gamma-VLi3O4, -3% uniaxial strain along [001] / GGA-PBEsol / energy difference ΔE with respect to the unstrained lattice: 1.749 meV/atom / uniaxial stress σ (positive in tension): -1.392 GPa
WC (P63mc), +2.4% biaxial strain in the (0001) plane / DFT-LDA / mean atomic volume: 11.9 Å³/atom [experiment: unstrained WC (P-6m2): volume = 10.32 Å³/atom (diffraction)]
SnZrSe3Te, sheet, on the lattice of ZrTiSe3Te / r2SCAN meta-GGA (remark: doubtful) / work function: 4.98 eV
Be4TeSe7 (F-43m) / r2SCAN meta-GGA (remark: doubtful) / D(E) averaged from about 0.4 eV below to about 0.4 eV above E_F: 0.553 states/eV per atom
ScGa5N6 (R3), on the lattice of Ga5AlN6 / GGA-PBE / m_e*: 0.24 m_e
NbHfSiGe (Pmmm), at 10 GPa / GGA-PBEsol / calculated bandgap: 0.00 eV
Ta10Ge3Si3 (Fmm2), +1.6% uniaxial strain along [100] / MACE-MPA-0 (machine-learned potential) / mean atomic volume: 16.3 Å³/atom
Cu3CdO4 (Pm) / MACE-MPA-0 (machine-learned potential) / mean atomic volume: 12.6 Å³/atom
SnAlAg6 (Pmm2) / MACE-MPA-0 (machine-learned potential) / G_Hill: 20.58 GPa / isotropic Young's modulus in the Voigt–Reuss–Hill (VRH) scheme: 56.54 GPa / Poisson's ratio (Voigt–Reuss–Hill average): 0.373 / longitudinal sound speed in the polycrystalline material: 3.367 km/s / isotropic aggregate V_S: 1.513 km/s / elastic Debye temperature θ_D: 192.8 K
Ga2PAs (P-4m2), on the lattice of In2PAs / HSE06 hybrid DFT / calculated direct band gap: 0.225 eV [experiment: GaP0.5As0.5 (alloy, F-43m): smallest direct gap = 2.04 eV (polycrystal, 1e+17 carriers per cm³, 300 K, electroreflectance)]
CdSnSeTe (P4/nmm) / rev-vdW-DF2 / density: 6.568 g cm⁻³ / average distance from each atom to its closest neighbor: 2.967 Å / lattice constant a: 4.266 Å / c: 12.16 Å / average distance from the Cd site to its 3 nearest neighbors: 2.985 Å
FeCo3 (Pmm2), +0.5% biaxial strain in the (001) plane / GGA-PBEsol / mean atomic volume: 10.7 Å³/atom